Calculated properties

c-Zr3N4 in I-43d, Ni substituting for Zr, 1 in 12
functional: PBEsol+SOC
remark: doubtful
total magnetization of the cell: 1.378 μB
max. atomic spin moment m_s: 0.661 μB
max. abs. orbital moment on a single atom: 0.040 μB

Sc3Rh4Ga in R-3m, neutral Ga vacancy, 32-atom cell, from the pure elements
functional: HSE
remark: doubtful: it includes the strain energy of another functional's geometry
E_f: 3.37 eV

LiHAlPO5 in P-1, #2, silicon at the aluminum position (Si_Al) (site 1 of 2), 1 in every 4 substituted
functional: HSE
ΔE_sub: 5.99 eV

TiSi3C4 in Cm, #8
functional: HSEsol
calculated lowest direct bandgap: 2.975 eV

Ni5Al in P-62m, #189, tin at the aluminum position (Sn_Al), 1 in every 6 substituted
functional: r²SCAN+rVV10
electronic density of states near the Fermi level (within about 0.4 eV): 1.056 states/eV per atom
near-E_F spin polarization: -55.15 %
total magnetization of the cell: 12.87 μB
max. atomic spin moment m_s: 0.571 μB

VCo2Si3 in R3m, #160, (11-20) slab, film 5.6 angstroms in thickness
functional: GGA-PBEsol
electron work function: 4.68 eV

PbSnSe2, neutral lead antisite on the tin site (Pb_Sn) in a sheet, 36 atoms/cell
functional: HSEsol
remark: doubtful
ionization potential (IP): 6.07 eV

TiVMo6 in P4/mmm, #123, zirconium at the vanadium position (Zr_V), 1 in every 4 substituted
functional: MACE-MPA-0 (machine-learned potential)
ΔE_sub: 0.53 eV

Sr2Pt2GaAl in C2/c, #15, neutral aluminum self-interstitial (Al_i), 24 atoms/cell
functional: BEEF-vdW
electronic density of states near the Fermi level (within about 0.4 eV): 0.549 states/eV per atom

In3SbTe6 in P21/m, I substituting for Te (site 1 of 6), 1 in 24
functional: rev-vdW-DF2
remark: doubtful: it includes the strain energy of another functional's geometry
ΔE_sub: -0.17 eV

Cd2Zn4S3Se3 in P3m1, #156, antimony at the sulfur position (Sb_S) (site 1 of 3), 1 in every 12 substituted
functional: r²SCAN
remark: doubtful: the moment doesn't fit the electron count, so bands are partly filled on this k-mesh
total magnetization of the cell: 0.556 μB
max. atomic spin moment m_s: 0.135 μB

LaCoH6 in R-3m, #166, zirconium at the lanthanum position (Zr_La), 1 in every 4 substituted
functional: PBEsol+SOC
remark: doubtful
total magnetization of the cell: 0.332 μB
max. atomic spin moment m_s: 0.097 μB
max. abs. orbital moment on a single atom: 0.005 μB

Ca4IrZn in C2/c, #15
functional: LDA
electronic density of states near the Fermi level (within about 0.4 eV): 0.602 states/eV per atom

La3NiIn3Ge2 in P-62m, #189, (10-10) slab, film 19.4 angstroms in thickness
functional: optPBE-vdW
electron work function: 3.09 eV

RbNdS2 in R-3m, #166, (11-20) slab, film 4.1 angstroms in thickness
functional: HSEsol
EA: 1.82 eV

MgMoN2 in P63/mmc, #194, hafnium at the molybdenum position (Hf_Mo), 1 in every 8 substituted
functional: GGA-PBEsol
calculated energy gap between occupied and unoccupied states: 0.000 eV

B1 KBr, (001) slab, film 19.7 angstroms in thickness
functional: GW (G0W0@r²SCAN)
remark: doubtful
calculated lowest direct bandgap: 7.387 eV
observed: bulk KBr (Fm-3m): band gap = 7.4 eV

Sr3La3Si4 in C2, #5, neutral vacant silicon site (Va_Si) (site 2 of 3), 30 atoms/cell
functional: HISS
electronic density of states near the Fermi level (within about 0.4 eV): 0.359 states/eV per atom

TiTa2Ru5Al2 in P4/mmm, #123, iron at the ruthenium position (Fe_Ru) (next to 8 Al), 20% Fe substitution
functional: r²SCAN
unit cell dimension a: 3.072 Å
cell parameter along the c axis: 15.10 Å
average distance from the dopant site to its 8 nearest neighbors: 2.532 Å
volume change per atom: -2.093 %

ZnMoO4 in P2/c, Ga substituting for Zn, 1 in 4
functional: HSE
calculated largest spacing between adjacent energy levels near the Fermi level: 3.273 eV
calculated energy gap between occupied and unoccupied states: 0.000 eV
observed: ZnMoO4 (P2/c): optical gap = 3.17 eV (at an unstated temperature, by optical absorption, on a powder of microcrystals)

In2TaNbO8 in C2, #5
functional: GGA-PBEsol
V/N: 12.1 Å3/atom

K2Li2PbO4 in C2/m, #12
functional: DD-r²SCANH
calculated largest spacing between adjacent energy levels near the Fermi level: 4.233 eV
calculated energy gap between occupied and unoccupied states: 4.233 eV

Ga3PSb2 in Pmm2, #25, lead at the gallium position (Pb_Ga) (site 2 of 4), 1 in every 12 substituted
functional: r²SCAN
calculated energy gap between occupied and unoccupied states: 0.000 eV

SrAg2Al2 in I4/mmm, #139, (100) slab, film 4.3 angstroms in thickness
functional: HISS
electron work function: 3.30 eV